Computed values

NbMo3C2N2 [P3m1] was studied in MACE-MPA-0 (machine-learned potential) (remark: without LO-TO splitting), where its highest optical phonon frequency at Γ equals 644 cm-1.

TaWCo6 [P-6m2] was studied in EAM (force field) (remark: without LO-TO splitting), where its highest optical phonon frequency at Γ equals 299 cm-1.

Within PBE, HfSi3C4 [P3m1] (remark: without LO-TO splitting) is found to have a highest optical phonon frequency at Γ of 858 cm-1.

In3SbP2 [I-4m2] was studied in r²SCAN (remark: without LO-TO splitting), where its highest optical phonon frequency at Γ equals 304 cm-1. When In3SbP2 (alloy, F-43m) is measured, the highest zone-centre phonon is 295 cm⁻¹ (film, room-temperature Raman scattering).

A freestanding sheet of GeSe (germanium selenide) was studied in RPBE (remark: doubtful: it relaxed to a cell whose proportions differ from the given one's by over 8%; without LO-TO splitting), where its highest optical phonon frequency at Γ equals 234 cm-1.

Within PBEsol, RePdAgIn [F-43m] (on the lattice of MnPdAgIn) (remark: without LO-TO splitting) is found to have a highest optical phonon frequency at Γ of 168 cm-1.

ScZn2Te3F [P-6m2] was studied in PET-MAD-S 1.6 (machine-learned potential) (remark: without LO-TO splitting), where its highest optical phonon frequency at Γ equals 282 cm-1.

fluorite-type cobalt disilicide [Fm-3m] was studied in PW91 (remark: without LO-TO splitting), where its highest optical phonon frequency at Γ equals 330 cm-1.

Within PBEsol, Al2PAs [P-4m2] (+3.6% shear strain between [100] and [001]) (remark: without LO-TO splitting) is found to have a highest optical phonon frequency at Γ of 416 cm-1.

VGe2 (vanadium digermanide) [I4/mmm] (at 3 GPa) was studied in PBEsol (remark: without LO-TO splitting), where its highest optical phonon frequency at Γ equals 255 cm-1.

HfW5CN5 [P3m1] was studied in MACE-MPA-0 (machine-learned potential) (remark: without LO-TO splitting), where its highest optical phonon frequency at Γ equals 565 cm-1.

antiperovskite Ca3SnO [Pm-3m] (+1.5% biaxial strain in the (001) plane) was studied in r²SCAN (remark: without LO-TO splitting), where its highest optical phonon frequency at Γ equals 318 cm-1.

CdSnO3 (cadmium metastannate) [R32] was studied in PBE+D3 (remark: without LO-TO splitting), where its highest optical phonon frequency at Γ equals 594 cm-1.

SnSiO4 [Cmmm] was studied in r²SCAN (remark: doubtful: two programs disagree under PBEsol; without LO-TO splitting), where its highest optical phonon frequency at Γ equals 859 cm-1.

In2NP [P3m1] was studied in CHGNet 0.3.0 (machine-learned potential) (remark: without LO-TO splitting), where its highest optical phonon frequency at Γ equals 368 cm-1.

Within SevenNet-0 (machine-learned potential), In3Ag5 [Pm] (remark: without LO-TO splitting) is found to have a highest optical phonon frequency at Γ of 135 cm-1.

Within LDA, rhombohedral graphite (carbon) (-2% biaxial strain in the (0001) plane) (remark: without LO-TO splitting) is found to have a highest optical phonon frequency at Γ of 1725 cm-1. Measurements on unstrained C (diamond, Fd-3m) find a highest zone-centre phonon of 1332 cm⁻¹ (single crystal, Raman).

Within PET-OMAD-S+D3(BJ) (machine-learned potential), Ga4Te2SeS [P3m1] (remark: without LO-TO splitting) is found to have a highest optical phonon frequency at Γ of 308 cm-1.

Mg2HfZrO6 [Fm-3m] was studied in SevenNet-0 (machine-learned potential) (remark: without LO-TO splitting), where its highest optical phonon frequency at Γ equals 921 cm-1.

rock-salt vanadium carbide [Fm-3m] (+1% biaxial strain in the (001) plane) was studied in GFN1-xTB (tight binding) (remark: without LO-TO splitting), where its highest optical phonon frequency at Γ equals 448 cm-1.

hexagonal cadmium sulfide (-1% biaxial strain in the (10-10) plane) was studied in SevenNet-l3i5+D3(BJ) (machine-learned potential) (remark: without LO-TO splitting), where its highest optical phonon frequency at Γ equals 287 cm-1. When CdS (F-43m) is measured, the highest zone-centre phonon is 246 cm⁻¹ (film, 4.1 nm, 100 K, in situ resonant Raman).

Within rigid-ion Morse (force field), GeSiO4 [Cmmm] (+2.25% shear strain between [001] and [100]) (remark: without LO-TO splitting) is found to have a highest optical phonon frequency at Γ of 1004 cm-1.

Within PBE, RbLuO2 [R-3m] (remark: without LO-TO splitting) is found to have a highest optical phonon frequency at Γ of 470 cm-1.

CSi9 [I-4] was studied in GFN1-xTB (tight binding) (remark: without LO-TO splitting), where its highest optical phonon frequency at Γ equals 522 cm-1.

A freestanding sheet of ZnCl2 (zinc chloride) (-1% biaxial strain in its plane) was studied in PBE (remark: without LO-TO splitting), where its highest optical phonon frequency at Γ equals 276 cm-1.

Within PBE+U, SnO2 (tin dioxide) [P3_221] (remark: without LO-TO splitting) is found to have a highest optical phonon frequency at Γ of 708 cm-1. When SnO2 (P42/mnm) is measured, the highest zone-centre phonon is 781 cm⁻¹ (Raman).

LaTe (lanthanum monotelluride) [Fm-3m] (on the lattice of CeTe) was studied in MACE-MPA-0 (machine-learned potential) (remark: without LO-TO splitting), where its highest optical phonon frequency at Γ equals 151 cm-1.

Ag2In2Bi [P3m1] was studied in PET-OMat-S (machine-learned potential) (remark: without LO-TO splitting), where its highest optical phonon frequency at Γ equals 122 cm-1.

rock-salt indium monotelluride (at 4 GPa) was studied in PBE (remark: without LO-TO splitting), where its highest optical phonon frequency at Γ equals 101 cm-1.

Al6P4SbAs [Cm] was studied in r²SCAN (remark: without LO-TO splitting), where its highest optical phonon frequency at Γ equals 439 cm-1.

Within SevenNet-0 (machine-learned potential), RuSi [P213] (on the lattice of CoSi) (remark: without LO-TO splitting) is found to have a highest optical phonon frequency at Γ of 515 cm-1.

Within CHGNet 0.3.0 (machine-learned potential), TiTaO4 [R-3m] (remark: without LO-TO splitting) is found to have a highest optical phonon frequency at Γ of 568 cm-1.